Computed values

ZrRuP [Pnma], (010) surface, 5.8 Å film by DFT-PBEsol → density of electronic states g(E) within roughly 0.2 eV on either side of the Fermi level 0.663 states/eV per atom
WMoC [Pna21, no. 33] by DFT (r2SCAN) → density of electronic states g(E) within roughly 0.4 eV on either side of the Fermi level 0.505 states/eV per atom
NdBi2O4Br [P4/mmm, no. 123] by DFT-PBEsol → a 3.917 angstrom, length of lattice vector c 9.092 angstrom; vs measured: a = 3.928, c = 9.219 Å (diffraction)
CSi5 [C2/m, no. 12] by DFT-PBEsol → mean interatomic distance between carbon and its 4 nearest neighbouring atoms 1.939 angstrom
IrCoAl4 [P4/mmm, no. 123], Va_Ir^×, 24-atom cell, chemical potentials of the pure elements by DFT-PBE (remark: doubtful: it includes the strain energy of another functional's geometry) → formation energy E_f 2.69 eV
tetragonal YOF, (100) face, d_slab = 7.6 Å by HSE06@PBE → theoretical smallest valence-to-conduction band gap at the same k-point 5.929 eV; vs measured: bulk YOF (R-3m): band gap = 7.2 eV (powder)
NaScCl4 [Pbcn, no. 60], Se_Cl (next to 1 Sc), 1 of 16 replaced by HSEsol → theoretical largest energy gap near the Fermi level 1.909 eV, theoretical gap between the highest occupied and lowest unoccupied levels 1.855 eV, total spin moment ms of the cell 1 μB, highest spin moment of any atom 0.529 μB
MnFe2Ni3 [P2/m] by DFT-PBEsol → atomic volume 10.8 Å³/atom
TiSi [P63/mmc, no. 194], (10-10) face, d_slab = 8.9 Å by DFT-PBE → density of electronic states g(E) within roughly 0.2 eV on either side of the Fermi level 0.612 states/eV per atom
Sr2TiSnO6 [I4/m, no. 87] by PBE+U → atomic volume 13.2 Å³/atom
InGa2B3N3P3 [P31m] by DFT-PBEsol (remark: doubtful: it includes the strain energy of another functional's geometry) → InBNP–GaBNP mixing energy (P3m1 endmembers as reference) -1.697 meV atom⁻¹
ReRu [P3m1, no. 156], Pt_Ru (site 3 of 5), doped with 20% platinum by revPBE+SOC → density of electronic states g(E) within roughly 0.4 eV on either side of the Fermi level 0.814 states/eV per atom